When ordered Al₀.₅Ga₀.₅N (R3̄m, rhombohedral) is calculated with evGW0@r²SCAN, the theoretical bandgap energy is 3.97 eV.

We ran r²SCAN on VPd (P4/mmm) and found that its theoretical bandgap energy is 0.00 eV.

We ran HSE on Ni₁₂AlP₃ (P4/mmm, tetragonal) (+1.6% biaxial strain in the (100) plane, other dimensions held) and found that its theoretical bandgap energy is 0.00 eV.

When Fe₅Hg (Cmmm, orthorhombic) is calculated with PBEsol+DMFT, the theoretical bandgap energy is 0.00 eV.

When NiAs-type MgTe is calculated with HSE, the theoretical bandgap energy is 1.46 eV. As measured, MgTe (phase not stated) has a band gap of 3.5 eV (approximate).

We ran evGW@r²SCAN on La2ScAlO6 (C2/m) and found that its theoretical bandgap energy is 6.51 eV.

We ran r²SCAN0 on BaCuSbTe₃ (P2₁/m, monoclinic) and found that its theoretical bandgap energy is 1.86 eV.

When Pd₇In (I4/mmm, tetragonal) (-4.5% uniaxial strain along [001], other dimensions held) is calculated with r²SCAN, the theoretical bandgap energy is 0.00 eV.

We ran r²SCAN+D3(BJ) on InAl4P4As (I-4) (on the lattice of GaAl4P4As) and found that its theoretical bandgap energy is 1.90 eV.

When CdHg₂ZnS₄ (C2, monoclinic) is calculated with MN15, the theoretical bandgap energy is 2.79 eV.

When RbBeP (P6₃/mmc, hexagonal) is calculated with r²SCAN+D4, the theoretical bandgap energy is 1.11 eV.

We ran GW (G0W0@PBEsol) on Be2Cd3SSe4 (I-4m2) (+3% biaxial strain in the (001) plane, other dimensions held) and found that its theoretical bandgap energy is 1.74 eV.

We ran r²SCANh on AgVO₃ (R3̄, rhombohedral) and found that its theoretical bandgap energy is 2.33 eV.

When GaIn₅As₃Sb₃ (Pmm2, orthorhombic) (+3.6% uniaxial strain along [100], other dimensions held) is calculated with N12, the theoretical bandgap energy is 0.00 eV.

When MgAuSb (F4̄3m, cubic) (-2% biaxial strain in the (001) plane) is calculated with HSEsol, the theoretical bandgap energy is 0.00 eV.

When Zr₂HfPdSi₄ (Pm, monoclinic) (+2.4% uniaxial strain along [100]) is calculated with GGA-PBEsol, the theoretical bandgap energy is 0.00 eV.

We ran r²SCAN on CuGa₂PSe₂ (I4̄m2, tetragonal) and found that its theoretical bandgap energy is 0.56 eV.

When Pd4CuAgSn2 (P4/nmm) is calculated with DFT-LDA, the theoretical bandgap energy is 0.00 eV.

We ran rev-vdW-DF2 on Ac₂SiBr₂ (P3̄m1, trigonal) and found that its theoretical bandgap energy is 0.36 eV.

When KGaS2 (C2) is calculated with GGA-PBEsol, the theoretical bandgap energy is 3.04 eV.

We ran DFT-LDA on Cr₂Mn₃Al (P4/mmm, tetragonal) and found that its theoretical bandgap energy is 0.00 eV.

When Hf₃WO₈ (P4̄m2, tetragonal) is calculated with HSE, the theoretical bandgap energy is 0.00 eV.

When HfSb₂ (Pnma, orthorhombic) is calculated with HSE, the theoretical bandgap energy is 0.00 eV.

When TlNbOBr₄ (C2, monoclinic) is calculated with HSE, the theoretical bandgap energy is 1.81 eV.

When Ar (Fm3̄m, cubic) (at 2 GPa) is calculated with r²SCAN+D3(BJ), the theoretical bandgap energy is 9.93 eV. When Ar (solid) at ambient pressure is measured, the band gap is 14.2 eV (direct).

We ran GGA-PBEsol on CaMnAsH (P4/nmm, tetragonal) (at 15 GPa) and found that its theoretical bandgap energy is 0.00 eV.

We ran MN15 on Au₃PSSe₃ (Cm, monoclinic) (remark: doubtful) and found that its theoretical bandgap energy is 2.85 eV.

When BaSi2 (P6/mmm) is calculated with SCAN, the theoretical bandgap energy is 0.00 eV. In the lab, BaSi2 (Pnma) shows a band gap of 1.24 eV (diffuse reflectance).

When Li₉NSe₃ (Pm3̄m, cubic) is calculated with GGA-PBEsol, the theoretical bandgap energy is 2.15 eV.

When NbPt₃S₃Se₅ (P3m1, trigonal) (+1.5% uniaxial strain along [0001]) is calculated with rVV10, the theoretical bandgap energy is 0.00 eV.

We ran HSE on Ag₉Zn₂ (C2/m, monoclinic) and found that its theoretical bandgap energy is 0.00 eV.

When CdAlSbSe (R3m, rhombohedral) is calculated with HSE, the theoretical bandgap energy is 1.24 eV.